First-principles data

Within PET-OMat-S (machine-learned potential), Y2CoCuO6 (R-3) is found to have a minimum optical phonon frequency ω_min at the Γ point (imaginary modes negative) of 50.48 cm^-1.
molybdenum diphosphide (MoP2) (C2/m) was studied in HSE06 hybrid DFT, where its calculated band gap Eg equals 0.0 eV. Experimentally, MoP2 (orthorhombic Cmc21) has a band gap of 0 eV (metallic, no gap).
Within TM, Al3N2As (I-4m2) (+1.5% (001) biaxial strain) is found to have a cell volume per atom of 14 Å^3/atom.
Be2Mg3Se2Te3 (R3m) was studied in vdW-DF3-opt1, where its calculated smallest valence-to-conduction band gap at the same k-point equals 1.411 eV.
Within rVV10, AuCuO2 (R-3m) is found to have a DOS near EF (about ±0.2 eV) of 0.482 states/eV per atom and an average Fermi velocity of 3.346 10⁵ m/s.
ordered Hg0.5Mg0.5S0.75Te0.25 (Cm) was studied in SevenNet-l3i5 (machine-learned potential), where its cell volume per atom equals 28 Å^3/atom.
Mg2LaZnSb3 (P63/mmc) was studied in r2SCAN meta-GGA, where its cell volume per atom equals 30 Å^3/atom.
Within DD-r2SCANH, C10H10Br6IN2P (C2/m) (at 1 GPa) is found to have a calculated band gap Eg of 2.7 eV.
Within GW (G₀W₀@HSE06), VS2H (R3m) (under uniaxial strain of +2% in the [1-100] direction) is found to have a calculated smallest valence-to-conduction band gap at the same k-point of 2.923 eV.
Within PET-OMAD-S (machine-learned potential), lead monoxide (PbO) (Fm-3m) (same cell size and shape as BaO) is found to have a compression modulus of 31 GPa. Measurements on unstrained PbO (phase not stated) find a bulk modulus of 23.1 GPa.
TiIrGe (P-62m) was studied in HSE06 hybrid DFT, where its compression modulus equals 223 GPa.
Within MACE-MPA-0 (machine-learned potential), In2Al2SeS3 (C2/m) (C2/m order with 40% unlike pairs) is found to have an energy relative to the Cm ordering with 40% unlike pairs of 1.911 meV per atom.
germania (GeO2) (Pbca) was studied in DFT (PBEsol), where its cell volume per atom equals 10 Å^3/atom. Experiment gives GeO2 (P42/mnm) a volume of 9.22 Å³/atom (diffraction).
wurtzite AlN (P63mc) (+1.12% shear strain between [11-20] and [1-100]) was studied in r2SCAN meta-GGA, where its me* equals 0.31 m_0.
NbW2Ge2Si4 (Fmm2) (-1.5% uniaxial strain along [010]) was studied in PET-OMat-S (machine-learned potential), where its strain energy equals 3.880 meV per atom and its applied uniaxial stress (σ > 0 for tension) equals -5.815 GPa.
Within DFT (PBEsol), Sr2HfSnSe6 (P4mm) is found to have a cell volume per atom of 29 Å^3/atom.
Within WC, H8As2ClF (F-43m) is found to have a formation energy of -0.3 eV per atom.
Within HSE06 hybrid DFT, CaMg2Ag4 (I4/mmm) (same cell size and shape as BaMg2Ag4) is found to have a calculated band gap Eg of 0.0 eV.
Within rVV10, C6H6N2OSe2 (P21) (remark: without LO-TO splitting) is found to have a highest-frequency Γ mode without LO–TO splitting of 3349 cm^-1.
C10H10I2N2Pd (C2/m) was studied in rVV10 (remark: doubtful: the cell isn't fully relaxed), where its formation energy equals -0.2 eV per atom.
C3H5NSe2 (P-1) was studied in rVV10, where its hole effective mass mh* harmonically averaged over directions equals 1.548 m_0, its polycrystalline shear modulus in the Voigt-Reuss-Hill approximation equals 5.54 GPa, its E_VRH equals 14.06 GPa and its Hill-averaged Poisson ratio equals 0.270.
Ni6CuGe (P-6m2) (+3% [1-100] uniaxial strain, lateral dimensions fixed) was studied in N12, where its DOS near EF (about ±0.2 eV) equals 1.274 states/eV per atom, its spin polarization near the Fermi level equals -37.61 % and its max. atomic spin moment ms equals 0.209 μ_B.
Na3TaF8 (C2/c) (-2% biaxial strain in the (100) plane) was studied in r2SCAN meta-GGA, where its maximum first-shell F–neighbour separation r_max equals 2.511 Å and its (100) out-of-plane strain equals 1.491 %.
Within MACE-MPA-0 (machine-learned potential), Sn5Te7 (P-3m1) (remark: doubtful: it includes the strain energy of another functional's geometry) is found to have a formation energy of -0.2 eV per atom.